DFT results

We ran r2SCANh on Ca<sub>5</sub>O<sub>6</sub>V (space group C2/m, monoclinic) (+2% [010] uniaxial strain) (remark: not the ground state) and found that its net moment is 0.2 μB/atom.

When CoCuPd8 (space group Cmmm) is calculated with hybrid DFT (HSE06), the net moment is 0.5 μB/atom.

We ran LDA+SOC on IrLa<sub>6</sub>O<sub>12</sub> (space group R-3, rhombohedral) (+2.4% [0001] uniaxial strain) and found that its net moment is 0.1 μB/atom.

We ran DFT (r2SCAN) on Ba2TaMnO6 (space group Fm-3m) (remark: not the ground state) and found that its net moment is 0.4 μB/atom.

When AgCuF<sub>6</sub> (space group R-3, rhombohedral) is calculated with DFT (PBEsol), the net moment is 0.0 μB/atom.

We ran DFT (PBEsol) on NaRhF6 (space group R-3) (-2.4% biaxial strain in the (0001) plane) and found that its net moment is 0.2 μB/atom.

When BrCs<sub>2</sub>I<sub>5</sub>MnSr (space group I4mm, tetragonal) is calculated with r2SCAN+rVV10, the net moment is 0.5 μB/atom.

We ran r2SCAN+SOC on Fe2As (space group P4/nmm) and found that its net moment is 1.8 μB/atom.

We ran HSEsol on Co<sub>2</sub>CuNi<sub>2</sub> (space group C2/m, monoclinic) (remark: doubtful: the cell isn't fully relaxed) and found that its net moment is 1.1 μB/atom.

We ran r2SCAN+rVV10 on MnSnS4 (space group P2/m) and found that its net moment is 0.5 μB/atom.

We ran DFT (PBEsol) on Ni<sub>4</sub>Ru (space group R-3m, rhombohedral) (remark: doubtful) and found that its net moment is 0.4 μB/atom.

In experiments on Au4V (phase not stated), the saturation moment per atom is 0.166 μB (4.2 K, at 44 kOe, ordered by annealing under compression). We ran BEEF-vdW on Au<sub>4</sub>V (space group C2/m, monoclinic) and found that its net moment is 0.0 μB/atom.

Measurements on NiTiO3 (R-3) find a saturation moment per atom of 0.446 μB (in a saturating field, 1.5 K, pulsed-field magnetisation). We ran r2SCAN0 on ilmenite nickel(II) titanate (space group R-3, rhombohedral) (remark: not the ground state) and found that its net moment is 0.4 μB/atom.

Experiment gives MnCu2Al (Fm-3m) a saturation moment per atom of 1.02 μB (0 K). We ran DFT (r2SCAN) on MnCu2Al Heusler alloy (space group Fm-3m) and found that its net moment is 1.0 μB/atom.

We ran HISS on HfVSi2O7 (space group C2) (at 3 GPa) and found that its net moment is 0.3 μB/atom.

When MgGdPtGe2 (space group I-4m2) is calculated with DFT (r2SCAN), the net moment is 1.4 μB/atom.

We ran DFT (PBEsol) on defect chalcopyrite manganese thiogallate (biaxial ε<sub>∥</sub> = -1.5%, (001) plane) and found that its net moment is 0.7 μB/atom.

We ran DFT (r2SCAN) on Cu2MnGeSe3Te (space group Cm) and found that its net moment is 0.6 μB/atom.

When CdI2-type vanadium ditelluride ((0001) plane strained biaxially by -4.5%, remaining dimensions unchanged) is calculated with HSE12s, the net moment is 0.6 μB/atom.

We ran DFT (PBEsol) on CrNi<sub>5</sub> (space group P-62m, hexagonal) and found that its net moment is 0.1 μB/atom.

We ran DFT (PBEsol) on Ba<sub>3</sub>NiO<sub>4</sub> (space group R-3c, rhombohedral) (+1.2% [11-20] uniaxial strain) and found that its net moment is 0.2 μB/atom.

When Pd4Ni (space group C2/m) is calculated with WC (remark: doubtful), the net moment is 0.4 μB/atom.

We ran DFT (r2SCAN) on CaF<sub>6</sub>Mn (space group R-3, rhombohedral) (remark: doubtful: it relaxed to a cell whose proportions differ from the given one's by over 8%) and found that its net moment is 0.4 μB/atom.

When MnPbPd<sub>2</sub> (space group Fm-3m, cubic) (biaxial ε<sub>∥</sub> = +2.4%, (001) plane) is calculated with r2SCAN+SOC, the net moment is 1.1 μB/atom.